Relaxed structures from a DFT study of Li on Sb's site in Sb2Se3 (Pnma)

They can include metastable forms and reference structures, such as a clean host or a free molecule. Learned potentials proposed many of the starting structures, and made any amorphous part.

A periodic cell (LiSb23Se36, charge -2), relaxed in r2SCAN+rVV10:
60
Lattice="0 0 -11.609 0 -11.9659 0 -12.0115 0 0" pbc="T T T"
Sb -4.241 -8.946 -11.158
Sb -4.311 -4.975 -11.189
Sb -4.245 -0.989 -11.153
Se -10.381 -8.81 -11.103
Se -10.4 -1.225 -11.12
Se -10.474 -5.023 -10.981
Li -11.425 -10.982 -10.087
Se -6.658 -8.975 -10.134
Se -6.657 -4.984 -10.07
Se -6.658 -1.005 -10.135
Sb -11.635 -7.034 -9.726
Sb -11.646 -2.995 -9.738
Se -3.479 -6.978 -9.351
Se -3.473 -2.976 -9.354
Se -3.509 -10.961 -9.347
Se -9.642 -10.976 -8.1
Se -9.53 -6.982 -8.025
Se -9.539 -3.002 -8.046
Sb -5.7 -10.935 -7.777
Sb -5.658 -6.932 -7.785
Sb -5.649 -2.969 -7.789
Se -0.687 -8.984 -7.239
Se -0.696 -4.976 -7.204
Se -0.693 -0.981 -7.235
Se -4.477 -8.951 -6.441
Se -4.461 -4.949 -6.439
Se -4.478 -0.943 -6.435
Sb -10.273 -9.075 -6.32
Sb -10.275 -0.931 -6.336
Sb -10.318 -5.005 -6.211
Sb -1.736 -7.026 -5.377
Sb -1.742 -2.913 -5.357
Sb -1.74 -10.952 -5.282
Se -7.526 -7.025 -5.168
Se -7.519 -3.023 -5.171
Se -7.502 -11.006 -5.149
Se -11.351 -10.969 -4.28
Se -11.404 -6.969 -4.25
Se -11.413 -2.999 -4.229
Sb -6.307 -8.993 -3.825
Sb -6.302 -1.048 -3.828
Sb -6.4 -5.019 -3.749
Se -2.511 -8.986 -3.483
Se -2.574 -4.975 -3.54
Se -2.508 -0.949 -3.472
Se -8.501 -8.985 -2.271
Se -8.603 -4.995 -2.266
Se -8.503 -1.008 -2.276
Sb -0.4 -4.966 -2.098
Sb -0.315 -8.949 -1.872
Sb -0.299 -0.985 -1.88
Se -5.349 -10.97 -1.496
Se -5.37 -6.964 -1.488
Se -5.372 -3.016 -1.502
Se -1.555 -6.968 -0.595
Se -1.55 -2.96 -0.61
Sb -7.73 -10.986 -0.447
Se -1.388 -10.95 -0.417
Sb -7.81 -7.044 -0.438
Sb -7.806 -2.959 -0.449

A periodic cell (LiSb23Se36), relaxed in r2SCAN+rVV10:
60
Lattice="0 0 -11.609 0 -11.9659 0 -12.0115 0 0" pbc="T T T"
Sb -4.216 -8.949 -11.208
Sb -4.274 -4.943 -11.195
Sb -4.262 -0.953 -11.197
Se -10.478 -1.249 -11.05
Se -10.462 -5.169 -10.939
Se -10.359 -9.363 -10.392
Se -6.582 -8.943 -10.144
Se -6.637 -4.974 -10.109
Se -6.64 -0.989 -10.119
Sb -11.708 -3.113 -9.789
Li -11.825 -11.389 -9.686
Se -3.457 -10.936 -9.388
Sb -11.665 -7.121 -9.44
Se -3.436 -6.955 -9.379
Se -3.457 -2.97 -9.379
Se -9.463 -10.461 -8.444
Se -9.571 -3.031 -8.068
Se -9.49 -6.914 -7.959
Sb -5.651 -10.901 -7.838
Sb -5.592 -6.912 -7.802
Sb -5.622 -2.948 -7.821
Se -0.741 -0.888 -7.408
Se -0.655 -8.962 -7.247
Se -0.661 -5.012 -7.242
Se -4.48 -8.936 -6.412
Se -4.452 -4.923 -6.415
Se -4.503 -0.93 -6.447
Sb -10.434 -1.085 -6.345
Sb -10.262 -8.943 -6.243
Sb -10.27 -4.953 -6.215
Sb -1.71 -6.946 -5.435
Sb -1.788 -10.996 -5.315
Sb -1.806 -2.922 -5.32
Se -7.623 -10.997 -5.242
Se -7.556 -6.986 -5.184
Se -7.557 -3.003 -5.196
Se -11.31 -2.826 -4.469
Se -11.417 -10.959 -4.26
Se -11.374 -6.992 -4.275
Sb -6.45 -9.008 -3.878
Sb -6.396 -1.004 -3.869
Sb -6.39 -4.979 -3.782
Se -2.396 -4.906 -3.552
Se -2.534 -8.976 -3.518
Se -2.487 -0.994 -3.497
Se -8.575 -4.978 -2.254
Se -8.547 -0.968 -2.253
Se -8.6 -8.969 -2.217
Sb -0.351 -9.052 -2.121
Sb -0.262 -5.026 -1.883
Sb -0.23 -0.997 -1.808
Se -5.355 -10.947 -1.5
Se -5.372 -6.955 -1.535
Se -5.372 -2.971 -1.537
Se -1.44 -6.99 -0.618
Se -1.542 -3.021 -0.605
Se -1.409 -10.988 -0.522
Sb -7.782 -2.936 -0.459
Sb -7.733 -10.938 -0.439
Sb -7.737 -6.955 -0.446

A periodic cell (LiSb23Se36, charge -1, atomic moments summing to 0.7 μB), relaxed in r2SCAN+rVV10:
60
Lattice="0 0 -11.609 0 -11.9659 0 -12.0115 0 0" pbc="T T T"
Sb -4.241 -8.954 -11.154
Sb -4.298 -4.976 -11.183
Se -10.377 -8.783 -11.108
Se -10.397 -1.198 -11.117
Sb -4.249 -0.991 -11.147
Se -10.474 -4.991 -10.959
Li -11.433 -10.955 -10.14
Se -6.644 -8.977 -10.124
Se -6.645 -4.987 -10.069
Se -6.649 -1.009 -10.118
Sb -11.675 -7.012 -9.753
Sb -11.685 -2.961 -9.755
Se -3.461 -6.982 -9.355
Se -3.455 -2.981 -9.356
Se -3.482 -10.967 -9.349
Se -9.649 -10.958 -8.126
Se -9.545 -2.979 -8.063
Se -9.542 -6.978 -8.047
Sb -5.673 -10.94 -7.784
Sb -5.637 -6.939 -7.782
Sb -5.628 -2.975 -7.782
Se -0.709 -8.982 -7.243
Se -0.717 -4.97 -7.214
Se -0.714 -0.962 -7.232
Sb -10.289 -9.038 -6.353
Se -4.463 -8.956 -6.43
Se -4.45 -4.957 -6.422
Se -4.461 -0.951 -6.427
Sb -10.286 -0.912 -6.374
Sb -10.344 -4.976 -6.232
Sb -1.742 -7.018 -5.372
Sb -1.732 -10.946 -5.295
Sb -1.74 -2.913 -5.347
Se -7.507 -11.019 -5.16
Se -7.525 -7.035 -5.179
Se -7.52 -3.034 -5.183
Se -11.345 -10.969 -4.263
Se -11.388 -6.966 -4.261
Se -11.389 -2.994 -4.226
Sb -6.319 -9.006 -3.834
Sb -6.396 -5.026 -3.77
Sb -6.311 -1.054 -3.833
Se -2.513 -8.979 -3.474
Se -2.552 -4.978 -3.526
Se -2.51 -0.963 -3.468
Se -8.503 -8.987 -2.264
Se -8.593 -4.996 -2.263
Se -8.503 -1.014 -2.272
Sb -0.374 -4.988 -2.095
Sb -0.337 -8.982 -1.894
Sb -0.321 -1.01 -1.903
Se -5.344 -10.976 -1.504
Se -5.348 -6.973 -1.5
Se -5.357 -3.02 -1.509
Se -1.542 -6.978 -0.6
Se -1.543 -2.982 -0.609
Sb -7.72 -10.991 -0.454
Sb -7.773 -7.034 -0.452
Sb -7.777 -2.97 -0.455
Se -1.391 -10.968 -0.432

A periodic cell (LiSb23Se36, charge -2), relaxed in r2SCAN+rVV10:
60
Lattice="0 0 -11.609 0 -11.9659 0 -12.0115 0 0" pbc="T T T"
Sb -4.355 -9.034 -11.363
Sb -4.349 -0.917 -11.353
Sb -4.231 -4.965 -11.051
Se -10.473 -9.005 -10.941
Se -10.507 -5.029 -10.945
Se -10.485 -1.058 -10.934
Se -6.654 -9.017 -10.165
Se -6.652 -0.924 -10.174
Se -6.599 -4.981 -10.021
Sb -11.687 -11.008 -9.622
Sb -11.708 -7.027 -9.611
Sb -11.722 -3.029 -9.608
Se -3.447 -10.958 -9.473
Se -3.404 -6.975 -9.374
Se -3.423 -2.97 -9.361
Se -9.524 -6.992 -8.051
Se -9.534 -3.012 -8.054
Se -9.509 -10.983 -8.046
Sb -5.545 -10.944 -7.862
Sb -5.573 -6.983 -7.86
Sb -5.603 -2.945 -7.843
Se -0.645 -8.981 -7.27
Se -0.639 -4.99 -7.272
Se -0.648 -0.99 -7.279
Se -4.436 -8.973 -6.429
Se -4.507 -4.948 -6.408
Se -4.445 -0.946 -6.43
Sb -10.256 -8.998 -6.234
Sb -10.252 -5.009 -6.232
Sb -10.263 -1.018 -6.238
Sb -1.757 -6.966 -5.355
Sb -1.755 -2.974 -5.361
Sb -1.766 -10.95 -5.343
Se -7.571 -7.029 -5.201
Se -7.583 -2.98 -5.196
Se -7.601 -10.987 -5.14
Se -11.369 -10.97 -4.311
Se -11.371 -6.986 -4.315
Se -11.369 -2.993 -4.321
Sb -6.475 -5.008 -3.86
Sb -6.499 -9.022 -3.678
Sb -6.511 -0.989 -3.686
Se -2.47 -8.953 -3.533
Se -2.495 -4.972 -3.543
Se -2.47 -0.996 -3.538
Se -8.598 -4.982 -2.231
Se -8.596 -9.034 -2.114
Se -8.6 -0.945 -2.107
Sb -0.272 -8.926 -1.991
Sb -0.313 -4.951 -1.977
Sb -0.276 -0.978 -1.992
Se -5.168 -10.959 -1.617
Se -5.421 -6.968 -1.525
Se -5.414 -2.995 -1.516
Se -1.429 -10.933 -0.629
Se -1.516 -6.943 -0.65
Se -1.521 -2.953 -0.648
Li -7.493 -10.985 -0.529
Sb -7.791 -7.071 -0.448
Sb -7.785 -2.911 -0.443

A periodic cell (LiSb23Se36), relaxed in r2SCAN+rVV10:
60
Lattice="0 0 -11.609 0 -11.9659 0 -12.0115 0 0" pbc="T T T"
Sb -4.287 -4.919 -11.204
Sb -4.213 -8.918 -11.141
Se -10.421 -8.997 -11.04
Se -10.478 -4.992 -11.013
Se -10.508 -0.995 -11.016
Sb -4.368 -0.972 -10.958
Se -6.63 -4.994 -10.065
Se -6.579 -8.972 -10.024
Se -6.715 -0.976 -9.91
Sb -11.673 -10.95 -9.676
Sb -11.637 -7.014 -9.682
Sb -11.69 -3.004 -9.667
Se -3.421 -6.958 -9.364
Se -3.45 -10.959 -9.28
Se -3.482 -2.894 -9.319
Se -9.522 -10.956 -8.087
Se -9.499 -6.964 -8.088
Se -9.526 -2.975 -8.084
Sb -5.663 -6.92 -7.918
Sb -5.684 -11.036 -7.82
Sb -5.689 -2.967 -7.682
Se -0.651 -8.942 -7.337
Se -0.647 -4.957 -7.327
Se -0.642 -0.967 -7.322
Se -4.464 -8.922 -6.48
Se -4.435 -4.961 -6.458
Se -4.514 -0.953 -6.366
Sb -10.287 -8.967 -6.28
Sb -10.273 -4.965 -6.278
Sb -10.277 -0.996 -6.277
Sb -1.745 -10.948 -5.392
Sb -1.741 -6.936 -5.4
Sb -1.756 -2.962 -5.4
Se -7.579 -10.96 -5.187
Se -7.604 -7.013 -5.172
Se -7.535 -3.037 -5.188
Se -11.367 -10.945 -4.351
Se -11.38 -2.963 -4.353
Se -11.371 -6.952 -4.346
Sb -6.126 -8.975 -4.208
Sb -6.391 -5.007 -3.83
Sb -6.501 -0.971 -3.69
Se -2.496 -8.935 -3.591
Se -2.511 -4.949 -3.587
Se -2.523 -0.956 -3.584
Se -8.544 -5.107 -2.264
Se -8.677 -1.079 -2.22
Sb -0.36 -8.92 -2.009
Sb -0.348 -4.916 -2.018
Sb -0.354 -0.933 -2.019
Se -7.808 -9.493 -1.85
Se -5.763 -10.708 -1.579
Se -5.416 -2.984 -1.494
Se -5.242 -6.936 -1.39
Se -1.565 -10.897 -0.672
Se -1.535 -6.913 -0.662
Se -1.55 -2.918 -0.666
Sb -7.875 -3.075 -0.621
Sb -7.578 -7.165 -0.271
Li -7.889 -11.495 -0.097

A periodic cell (LiSb23Se36, charge -1, atomic moments summing to 0.5 μB), relaxed in r2SCAN+rVV10 with forces of up to 0.18 eV/Å left:
60
Lattice="0 0 -11.609 0 -11.9659 0 -12.0115 0 0" pbc="T T T"
Sb -4.205 -8.917 -11.162
Sb -4.285 -4.923 -11.226
Se -10.429 -8.993 -11.06
Se -10.479 -4.981 -11.014
Se -10.509 -0.991 -11.014
Sb -4.372 -0.958 -10.974
Se -6.634 -4.996 -10.068
Se -6.593 -8.954 -9.984
Se -6.721 -0.965 -9.927
Sb -11.733 -10.952 -9.689
Sb -11.655 -7.014 -9.695
Sb -11.7 -2.996 -9.662
Se -3.418 -6.956 -9.378
Se -3.475 -10.95 -9.286
Se -3.496 -2.892 -9.331
Se -9.538 -10.952 -8.1
Se -9.51 -6.973 -8.1
Se -9.51 -2.98 -8.092
Sb -5.675 -6.92 -7.942
Sb -5.72 -11.036 -7.813
Sb -5.685 -2.966 -7.677
Se -0.665 -8.945 -7.329
Se -0.644 -4.96 -7.334
Se -0.633 -0.958 -7.341
Se -4.477 -8.932 -6.483
Se -4.43 -4.95 -6.458
Se -4.511 -0.953 -6.371
Sb -10.288 -8.977 -6.294
Sb -10.273 -4.958 -6.277
Sb -10.262 -0.995 -6.296
Sb -1.745 -10.937 -5.372
Sb -1.747 -6.943 -5.383
Sb -1.75 -2.956 -5.4
Se -7.569 -10.96 -5.177
Se -7.598 -7.012 -5.179
Se -7.529 -3.042 -5.183
Se -11.371 -2.963 -4.357
Se -11.358 -10.943 -4.343
Se -11.374 -6.944 -4.334
Sb -6.113 -8.976 -4.201
Sb -6.388 -5.03 -3.831
Sb -6.489 -0.986 -3.69
Se -2.503 -8.934 -3.581
Se -2.5 -4.931 -3.581
Se -2.509 -0.96 -3.564
Se -8.542 -5.112 -2.263
Se -8.666 -1.081 -2.214
Sb -0.322 -8.922 -2.002
Sb -0.322 -4.899 -2.015
Sb -0.326 -0.954 -1.996
Se -7.816 -9.499 -1.818
Se -5.726 -10.714 -1.573
Se -5.416 -2.983 -1.5
Se -5.242 -6.939 -1.393
Se -1.556 -10.89 -0.651
Se -1.523 -6.917 -0.672
Sb -7.886 -3.083 -0.615
Se -1.549 -2.922 -0.643
Sb -7.594 -7.185 -0.257
Li -7.903 -11.499 -0.111

A periodic cell (LiSb23Se36), relaxed in r2SCAN+rVV10:
60
Lattice="0 0 -11.609 0 -11.9659 0 -12.0115 0 0" pbc="T T T"
Sb -4.293 -4.971 -11.19
Sb -4.248 -8.963 -11.101
Se -10.429 -1.208 -11.056
Sb -4.251 -1.015 -11.147
Se -10.553 -5.18 -11.009
Se -11.156 -9.541 -10.868
Se -6.629 -8.984 -10.055
Se -6.649 -4.986 -10.077
Se -6.639 -0.986 -10.116
Sb -11.736 -3.056 -9.887
Sb -11.974 -7.083 -9.748
Se -3.457 -2.969 -9.361
Li -11.602 -11.458 -9.251
Se -3.439 -10.967 -9.341
Se -3.477 -6.977 -9.336
Se -9.637 -7.088 -8.258
Se -9.539 -3.006 -8.163
Se -9.438 -10.934 -8.04
Sb -5.631 -10.927 -7.768
Sb -5.656 -6.945 -7.742
Sb -5.617 -2.949 -7.745
Se -0.731 -4.933 -7.284
Se -0.631 -0.944 -7.285
Se -0.687 -8.947 -7.236
Sb -10.27 -4.994 -6.496
Sb -10.226 -9.021 -6.359
Se -4.473 -8.935 -6.389
Se -4.453 -4.944 -6.405
Se -4.434 -0.961 -6.386
Sb -10.216 -0.947 -6.365
Sb -1.733 -6.933 -5.473
Sb -1.7 -10.977 -5.377
Se -7.585 -7.003 -5.2
Se -7.536 -3.011 -5.176
Sb -1.747 -2.912 -5.197
Se -7.493 -11.014 -5.135
Se -11.32 -10.932 -4.31
Se -11.406 -6.864 -4.322
Se -11.328 -2.942 -4.23
Sb -6.406 -8.988 -3.789
Sb -6.412 -5.013 -3.811
Sb -6.293 -1.034 -3.812
Se -2.492 -8.97 -3.556
Se -2.529 -4.908 -3.519
Se -2.41 -0.873 -3.402
Sb -0.227 -8.735 -2.328
Se -8.589 -8.955 -2.226
Se -8.575 -4.994 -2.226
Se -8.496 -0.999 -2.249
Sb -0.321 -4.936 -2.019
Sb -0.059 -1.027 -1.999
Se -5.396 -10.948 -1.512
Se -5.361 -3.003 -1.47
Se -5.39 -6.966 -1.449
Se -1.548 -6.918 -0.715
Se -1.476 -2.886 -0.655
Sb -7.761 -10.955 -0.45
Se -0.991 -10.569 -0.404
Sb -7.77 -6.931 -0.411
Sb -7.777 -2.934 -0.403

A periodic cell (LiSb23Se36), relaxed in r2SCAN+rVV10:
60
Lattice="0 0 -11.609 0 -11.9659 0 -12.0115 0 0" pbc="T T T"
Sb -4.286 -8.918 -11.158
Sb -4.33 -4.921 -11.197
Sb -4.288 -0.948 -11.217
Se -10.403 -8.789 -11.142
Se -10.376 -1.271 -11.103
Se -10.514 -5.06 -10.922
Li -11.44 -10.987 -10.384
Se -6.689 -8.909 -10.169
Se -6.681 -0.954 -10.174
Se -6.676 -4.935 -10.091
Sb -11.666 -7.087 -9.659
Sb -11.659 -2.975 -9.667
Se -3.491 -10.905 -9.402
Se -3.474 -6.929 -9.382
Se -3.47 -2.926 -9.398
Se -10.179 -11.198 -8.034
Se -9.558 -7.164 -8.028
Se -9.48 -3.163 -8.022
Sb -5.631 -10.893 -7.782
Sb -5.634 -6.865 -7.802
Sb -5.63 -2.912 -7.832
Se -0.109 -0.541 -7.564
Se -0.659 -5.047 -7.198
Se -0.792 -8.988 -7.118
Se -4.419 -0.892 -6.475
Se -4.46 -8.895 -6.447
Se -4.462 -4.877 -6.445
Sb -10.263 -5.249 -6.249
Sb -10.421 -9.16 -6.079
Sb -10.03 -1.417 -6.056
Sb -1.739 -7.015 -5.432
Se -7.546 -10.941 -5.232
Se -7.527 -6.981 -5.208
Se -7.515 -2.941 -5.221
Sb -1.786 -10.956 -5.148
Sb -1.726 -2.979 -5.129
Se -11.396 -7.04 -4.264
Se -11.368 -11.046 -4.193
Se -11.277 -3.063 -4.247
Sb -6.346 -8.964 -3.871
Sb -6.341 -0.967 -3.868
Sb -6.431 -5.017 -3.711
Se -2.531 -9.03 -3.477
Se -2.472 -4.868 -3.491
Se -2.498 -1.038 -3.358
Se -8.537 -8.94 -2.315
Se -8.645 -4.941 -2.285
Se -8.522 -0.951 -2.3
Sb -0.271 -8.984 -1.896
Sb -0.296 -4.995 -1.827
Sb -0.236 -1.027 -1.801
Se -5.407 -6.892 -1.584
Se -5.374 -2.958 -1.553
Se -5.369 -10.912 -1.529
Se -1.616 -6.96 -0.687
Se -1.398 -10.976 -0.473
Sb -7.75 -10.92 -0.487
Sb -7.824 -6.992 -0.493
Se -1.52 -2.998 -0.507
Sb -7.786 -2.902 -0.467

A periodic cell (LiSb47Se72, charge -1, atomic moments summing to 0.7 μB), relaxed in r2SCAN+rVV10:
120
Lattice="0 11.9659 11.609 0 11.9659 -11.609 -12.0115 0 11.609" pbc="T T T"
Se -0.676 10.973 -7.356
Se -0.671 14.954 -7.357
Sb -1.724 9.035 -5.467
Sb -1.705 12.971 -5.471
Sb -6.324 10.952 -3.86
Se -2.55 6.983 -3.586
Se -2.534 10.988 -3.619
Se -2.53 14.944 -3.621
Se -8.508 10.974 -2.308
Sb -0.377 7.038 -2.082
Sb -0.393 10.991 -2.062
Sb -0.388 14.934 -2.062
Sb -0.372 18.89 -2.083
Sb -0.284 3.015 -1.852
Se -5.364 8.984 -1.536
Se -5.372 12.971 -1.528
Se -5.365 16.963 -1.534
Se -1.54 9.005 -0.661
Se -1.55 12.969 -0.65
Se -1.538 16.93 -0.667
Se -1.545 5.026 -0.635
Se -1.539 20.917 -0.646
Sb -7.776 9.021 -0.49
Sb -7.749 12.966 -0.471
Sb -4.273 7.014 0.409
Sb -4.266 10.984 0.404
Sb -4.269 14.975 0.403
Sb -4.277 18.945 0.407
Se -10.447 10.807 0.487
Se -6.666 10.98 1.443
Se -6.668 14.956 1.444
Se -6.646 7 1.476
Li -11.52 12.983 1.54
Se -3.471 5.014 2.224
Se -3.483 9.007 2.223
Se -3.5 12.975 2.221
Se -3.487 16.945 2.22
Se -3.473 20.94 2.222
Se -9.575 12.962 3.398
Se -9.498 8.984 3.475
Se -9.495 16.948 3.481
Sb -5.645 5.025 3.776
Sb -5.645 9.001 3.809
Sb -5.663 12.981 3.813
Sb -5.647 16.964 3.81
Sb -5.648 20.946 3.771
Se -0.667 7.006 4.319
Se -0.634 10.987 4.317
Se -0.634 14.955 4.313
Se -0.67 18.931 4.315
Se -4.469 3.021 5.134
Se -4.46 18.949 5.143
Se -4.467 22.945 5.13
Se -4.462 7.017 5.151
Sb -10.247 11.047 5.15
Se -4.464 10.996 5.168
Sb -10.244 14.884 5.15
Se -4.461 14.962 5.163
Sb -10.304 7.021 5.339
Sb -10.301 18.921 5.345
Sb -1.717 4.938 6.14
Sb -1.732 8.983 6.277
Sb -1.737 16.955 6.277
Se -7.512 0.998 6.41
Se -7.53 4.993 6.405
Se -7.542 8.987 6.404
Se -7.531 12.97 6.415
Sb -1.729 12.972 6.367
Se -7.536 16.941 6.401
Se -7.527 20.933 6.397
Se -11.365 12.964 7.25
Se -11.348 5.006 7.308
Se -11.396 8.982 7.292
Se -11.388 16.95 7.286
Sb -6.324 3.001 7.753
Sb -6.366 6.987 7.776
Sb -6.345 10.971 7.757
Sb -6.335 14.956 7.759
Sb -6.358 18.936 7.767
Se -2.545 6.984 8.02
Se -2.497 10.988 8.114
Se -2.501 14.955 8.114
Se -8.51 2.997 9.305
Se -8.547 7 9.319
Se -8.524 10.982 9.333
Se -8.516 14.964 9.331
Se -8.54 18.94 9.313
Sb -0.28 10.958 9.751
Se -5.359 8.978 10.093
Se -5.346 12.976 10.095
Se -5.354 16.976 10.091
Sb -7.779 4.943 11.126
Sb -7.748 8.965 11.13
Sb -7.734 12.967 11.128
Se -1.405 12.97 11.138
Sb -7.741 16.969 11.129
Sb -4.246 10.983 12.04
Sb -4.248 14.978 12.038
Se -10.443 3.178 12.083
Se -10.452 7.075 12.195
Se -10.46 10.995 12.227
Se -10.457 14.946 12.226
Se -10.451 18.869 12.192
Se -6.647 6.981 13.086
Se -6.632 10.976 13.088
Se -6.633 14.976 13.088
Sb -11.656 5.028 13.414
Sb -11.662 20.923 13.416
Sb -11.647 9.024 13.576
Sb -11.647 12.976 13.602
Sb -11.647 16.927 13.571
Se -3.473 12.981 13.837
Se -9.493 8.976 15.165
Se -9.478 12.972 15.166
Se -9.493 16.968 15.16
Sb -5.65 12.986 15.388
Sb -10.277 10.978 16.974
Sb -10.278 14.97 16.97
Se -11.345 8.969 18.92
Se -11.322 12.975 18.944

A periodic cell (LiSb47Se72, charge -2), relaxed in r2SCAN+rVV10:
120
Lattice="0 11.9659 11.609 0 11.9659 -11.609 -12.0115 0 11.609" pbc="T T T"
Se -0.645 10.968 -7.32
Se -0.645 14.952 -7.32
Sb -1.707 9.016 -5.444
Sb -1.692 12.964 -5.449
Sb -6.303 10.95 -3.835
Se -2.547 6.965 -3.568
Se -2.53 10.975 -3.598
Se -2.527 14.947 -3.596
Se -8.491 10.966 -2.292
Sb -0.366 7.019 -2.068
Sb -0.379 10.978 -2.052
Sb -0.361 18.897 -2.064
Sb -0.376 14.936 -2.049
Sb -0.262 3.002 -1.836
Se -5.347 8.972 -1.521
Se -5.349 12.963 -1.512
Se -5.349 16.951 -1.519
Se -1.535 5.005 -0.628
Se -1.523 8.99 -0.648
Se -1.529 12.96 -0.635
Se -1.52 16.929 -0.647
Se -1.531 20.917 -0.628
Sb -7.766 9.012 -0.47
Sb -7.73 12.958 -0.453
Sb -4.258 7.002 0.415
Sb -4.248 10.971 0.414
Sb -4.245 14.962 0.413
Sb -4.259 18.933 0.415
Se -10.421 10.783 0.487
Se -6.63 6.984 1.486
Se -6.647 10.969 1.458
Se -6.646 14.955 1.456
Li -11.456 12.967 1.552
Se -3.461 5.001 2.235
Se -3.474 8.99 2.234
Se -3.49 12.963 2.235
Se -3.476 16.939 2.233
Se -3.463 20.929 2.234
Se -9.569 12.961 3.428
Se -9.472 8.972 3.507
Se -9.473 16.947 3.507
Sb -5.639 5.003 3.784
Sb -5.643 8.98 3.815
Sb -5.664 12.966 3.82
Sb -5.644 16.954 3.816
Sb -5.642 20.933 3.781
Se -0.643 6.998 4.339
Se -0.613 10.975 4.322
Se -0.614 14.947 4.322
Se -0.643 18.925 4.335
Se -4.456 2.999 5.142
Se -4.458 22.93 5.141
Se -4.45 6.993 5.155
Sb -10.213 11.048 5.188
Se -4.457 10.976 5.165
Sb -10.213 14.874 5.192
Se -4.455 14.951 5.163
Se -4.454 18.937 5.154
Sb -10.278 7.008 5.372
Sb -10.276 18.914 5.371
Sb -1.704 4.941 6.167
Sb -1.727 8.99 6.297
Sb -1.731 16.936 6.292
Se -7.497 0.994 6.433
Se -7.512 4.986 6.423
Se -7.525 8.98 6.423
Se -7.51 12.96 6.432
Sb -1.733 12.96 6.373
Se -7.52 16.943 6.423
Se -7.512 20.937 6.423
Se -11.346 4.985 7.318
Se -11.384 8.974 7.311
Se -11.356 12.961 7.268
Se -11.381 16.951 7.31
Sb -6.304 2.998 7.769
Sb -6.346 6.981 7.792
Sb -6.326 10.962 7.778
Sb -6.323 14.952 7.779
Sb -6.345 18.937 7.789
Se -2.54 6.991 8.042
Se -2.495 10.983 8.127
Se -2.494 14.94 8.123
Se -8.487 2.988 9.319
Se -8.528 6.993 9.331
Se -8.509 10.969 9.344
Se -8.506 14.953 9.345
Se -8.528 18.93 9.329
Sb -0.258 10.95 9.77
Se -5.348 8.965 10.105
Se -5.338 12.963 10.105
Se -5.347 16.958 10.104
Sb -7.767 4.939 11.142
Sb -7.727 12.959 11.146
Sb -7.736 8.959 11.152
Se -1.381 12.96 11.166
Sb -7.735 16.959 11.152
Sb -4.231 10.969 12.046
Sb -4.228 14.964 12.046
Se -10.422 3.179 12.095
Se -10.442 7.06 12.203
Se -10.45 10.982 12.239
Se -10.446 14.941 12.24
Se -10.44 18.866 12.202
Se -6.631 6.977 13.095
Se -6.618 10.967 13.096
Se -6.618 14.961 13.093
Sb -11.618 5.011 13.453
Sb -11.616 20.917 13.453
Sb -11.622 9.003 13.601
Sb -11.623 12.964 13.623
Sb -11.617 16.925 13.6
Se -3.47 12.963 13.852
Se -9.472 8.966 15.184
Se -9.459 12.96 15.185
Se -9.47 16.959 15.185
Sb -5.649 12.967 15.402
Sb -10.265 10.97 17.001
Sb -10.266 14.952 17.002
Se -11.342 8.97 18.931
Se -11.319 12.963 18.934
